Calculated properties

Within PET-OMat-S (machine-learned potential), Hf4GaN3 (space group P63/mmc) (remark: without LO-TO splitting) is found to have a highest zone-center phonon frequency of 542 cm-1. NbWS4 (space group P-6m2) was studied in GFN1-xTB (tight binding) (remark: without LO-TO splitting), where its highest zone-center phonon frequency equals 434 cm-1. Experimentally, unstrained Y3Au3Sb4 (I-43d) has a volume of 23.66 Å³/atom (diffraction). Within PET-MAD-S 1.6 (machine-learned potential), Y3Au3Sb4 (space group I-43d) (-2.4% equibiaxial strain in (001)) is found to have a volume of 23.7 Å³/atom. Within PET-MAD-S 1.6 (machine-learned potential), AgAlTe2 (silver aluminum ditelluride) (space group R-3m) (using the AuAlTe2 cell parameters) (remark: without LO-TO splitting) is found to have a highest zone-center phonon frequency of 273 cm-1. Within PBEsol0, CdMnTe2 (space group Cm) (+0.75% equibiaxial strain in (001)) is found to have a largest spin moment on one atom of 4.430 μB. Within MACE-MPA-0 (machine-learned potential), NaLaHf2O6 (space group P4/mmm) (remark: without LO-TO splitting) is found to have a highest zone-center phonon frequency of 789 cm-1. As measured, Si0.5Ge0.5 (diamond-type random alloy, Fd-3m) has a highest zone-centre phonon of 490 cm⁻¹ (film, 300 K, Raman scattering). SiGe (space group Fmmm) was studied in PET-MAD-S 1.6 (machine-learned potential) (remark: without LO-TO splitting), where its highest zone-center phonon frequency equals 493 cm-1. Within PBE0, Ba2SnTiO6 (space group P4/mmm) is found to have a calculated smallest direct gap of 4.271 eV. Within PBE, VCoB3 (space group Cmcm) is found to have a formation energy of -0.62 eV/atom. When Ta2O5 (phase not stated) is measured, the band gap is 4.0 eV (n-type). Ta2O5 (tantalum(V) oxide) (space group Cmmm) (+1.6% equibiaxial strain in (001)) was studied in PBE, where its calculated band gap equals 2.22 eV. Within r2SCAN, MgAg2CoF7 (space group Ima2) is found to have a largest spin moment on one atom of 3.170 μB. wurtzite CdTe (space group P63mc) was studied in PBE+D4, where its lowest optical phonon at the zone centre (negative if imaginary) equals 21.52 cm⁻¹. LiNbS3 (space group R-3) (+0.75% [1-100] uniaxial strain) was studied in PET-OMat-S (machine-learned potential), where its volume equals 20.1 Å³/atom. Experiment gives KTaO3 (Pm-3m) a formation enthalpy of -1408 kJ/mol (perovskite, powder, calorimetry). cubic potassium tantalum oxide was studied in LDA (remark: doubtful: it includes the strain energy of another functional's geometry), where its formation energy equals -3.16 eV/atom. Within WC, PdCuSn2 (space group P-3m1) is found to have a density of states within about 0.4 eV of the Fermi level of 0.373 states/eV per atom. hcp Ta (space group P63/mmc) was studied in r2SCAN, where its density of states within about 0.2 eV of the Fermi level equals 1.221 states/eV per atom and its mean Fermi velocity equals 5.050 10⁵ m/s. Within PET-MAD-S 1.6 (machine-learned potential), In2Ga5As7 (space group P1) is found to have a volume of 24.4 Å³/atom. Ta7Co3B8 (space group P6/mmm) was studied in PBE, where its lattice constant a equals 8.146 Å and its lattice constant c equals 3.399 Å. Sn3PO4F3 (space group R3) was studied in revTPSS, where its mean electron effective mass equals 0.85 m_e. Experiment gives unstrained AlSb (F-43m) a hole mass of 0.4 m_e. AlSb (aluminium antimonide) (space group F-43m) (-3% equibiaxial strain in (001)) was studied in LDA, where its hole mass (harmonic mean over directions) equals 0.183 m_e, its energy relative to the unstrained cell equals 14.46 meV/atom and its mean in-plane stress, positive in tension equals -2.742 GPa. Within r2SCAN, Bi2FeAlO6 (space group P4/mmm) (remark: doubtful) is found to have a largest spin moment on one atom of 3.960 μB. Within PBE, Sc5AlN6 (space group P-6m2) is found to have a mean electron effective mass of 0.46 m_e. Within PBE, RuCuAl (space group F-43m) (+3% biaxial (111) strain at constant perpendicular cell length) is found to have a mean distance to the nearest neighbour of 2.497 Å, a shortest distance from Ru to its first shell of neighbours of 2.497 Å and a longest distance from Ru to its first shell of neighbours of 2.512 Å. Within PBEsol, CuAgAl2Se4 (space group I-4) (-1% equibiaxial strain in (001)) is found to have a volume of 22.6 Å³/atom.